crystal & symmetry & experiment & method & remark & result \\
\hline
RuGa2 & Fddd & a = 8.19, c = 8.712 Å (orthorhombic TiSi2 type, ceramic, powder XRD, on the paper's own axes) & r2SCAN+rVV10 & - & cell parameter a 4.710 Å; unit cell dimension b 8.150 Å; c lattice constant 8.665 Å \\
bismuth telluroiodide & P3m1, no. 156 & highest zone-centre phonon = 150 cm⁻¹ (trigonal layered ambient-pressure phase, single crystal, polarised Raman spectroscopy) & LAK & without LO-TO splitting & maximum zone-center phonon frequency (no LO-TO splitting) 143 cm⁻¹ \\